Calculated properties

compound; space group; method; cell volume per atom [Å^3/atom]; experimental value
PtGe (platinum germanide); P2_13, no. 198; PBEsol; 16.2; PtGe (Pnma): volume 16.08 Å³/atom (diffraction)
NiCr3C4 (nickel chromium carbide); Pmmm, no. 47; PBE; 8.6; -